Computed values

rhombohedral Cd3ZnSeTe3 (R3m, No. 160), at 1 GPa by HSE06 -> computed band gap 1.27 eV
rhombohedral Cd3ZnS3Se (R3m, No. 160), +1.6% biaxial strain in the (10-10) plane by PBEsol -> lattice constant c 10.20 Å, density 4.922 g/cm³, mean distance to the nearest neighbour 2.436 Å, shortest distance from Se to its first shell of neighbours 2.470 Å, longest distance from Se to its first shell of neighbours 2.617 Å, strain normal to the (10-10) plane -1.673 %
HfZr2Nb2N5 (R3m), +1.6% biaxial strain in the (0001) plane by PBE (remark: doubtful) -> energy relative to the unstrained cell 7.393 meV/atom
orthorhombic WMoN2 (Pmm2, No. 25), +1.5% uniaxial strain along [010], other dimensions held by SevenNet-l3i5 (machine-learned potential) (remark: without LO-TO splitting) -> highest zone-center phonon 508 cm⁻¹
MoSi2-type Hf2Cu (I4/mmm, No. 139), on the lattice of Hf2Pd by PBEsol -> density of states within about 0.2 eV of the Fermi level 0.587 states/eV per atom, mean Fermi velocity 3.644 10⁵ m/s
β-Sb2Te3 (C2/m) by PBE+D3(BJ) -> formation energy -0.08 eV per atom; vs expt.: Sb2Te3 (R-3m): formation enthalpy = -56.49 kJ/mol (273 K, metal solution calorimetry)
monoclinic SiGe5N8 (Pm, No. 6), +1.6% biaxial strain in the (001) plane by PET-OMat-S (machine-learned potential) -> volume 12.6 Å³ per atom
Sn3S5Se (P3m1), +3% uniaxial strain along [0001] by HSE06@PBE -> computed smallest direct gap 1.943 eV
tetragonal Sn2CGe (P-4m2, No. 115) by LAK -> formation energy 0.62 eV per atom
trigonal Zn6S3SeTe2 (P3m1, No. 156), +1.6% biaxial strain in the (0001) plane by LDA -> computed smallest direct gap 0.287 eV
rammelsbergite (nickel diarsenide) (Pnnm, No. 58) by PBEsol -> longest distance from Ni to its first shell of neighbours 2.374 Å
orthorhombic TlCoTiF7 (Cmcm, No. 63) by r²SCAN -> largest spin moment on one atom 2.770 μB
yellow thallium(I) iodide by PET-MAD-S 1.6 (machine-learned potential) -> volume 40.1 Å³ per atom; vs expt.: volume = 38.86 Å³/atom (diffraction)
orthorhombic RuW2NbO8 (Cmmm, No. 65), at 9 GPa by PBEsol -> lattice constant a 6.803 Å, lattice constant b 6.844 Å, lattice constant c 5.518 Å, density 8.914 g/cm³, mean distance to the nearest neighbour 1.952 Å, shortest distance from Ru to its first shell of neighbours 1.921 Å
HfZrO4 (P-4m2) by PBE (remark: doubtful) -> static dielectric constant 137.6; vs expt.: Hf0.5Zr0.5O2 (ferroelectric orthorhombic, Pca21): static permittivity = 40 (film, 10 nm, C-V measurement)
trigonal Cd4As2S (P3m1, No. 156) by LDA -> density of states within about 0.2 eV of the Fermi level 0.094 states/eV per atom
monoclinic Bi2RuFeO6 (Cm, No. 8) by HSE06 -> magnetic moment 0.60 μB per atom
half-Heusler NiMnSb by WC -> volume 16.5 Å³ per atom; vs expt.: volume = 17.35 Å³/atom (diffraction)
NaAlSi (P4/nmm), +1.5% uniaxial strain along [001] by vdW-DF-cx -> volume 21.2 Å³ per atom; vs expt.: unstrained NaAlSi (P4/nmm): volume = 21.03 Å³/atom (diffraction)
hexagonal Pd3Au3Sn2 (P-6m2, No. 187) by MACE-MPA-0 (machine-learned potential) -> formation energy -0.27 eV per atom
orthorhombic TiVO4 (Imm2, No. 44) by WC -> density of states within about 0.2 eV of the Fermi level 0.489 states/eV per atom, spin polarisation near the Fermi level 92.89 %, largest spin moment on one atom 0.945 μB
orthorhombic In2Al2N3P (Pmm2, No. 25) by WC -> density of states within about 0.2 eV of the Fermi level 0.078 states/eV per atom
HfMnCo (Imma) by PBEsol (remark: not the ground state) -> magnetic moment 0.39 μB per atom
Cd2SnGeO6 (R3) by PBE+D3 (remark: doubtful: it includes the strain energy of another functional's geometry) -> formation energy -1.46 eV per atom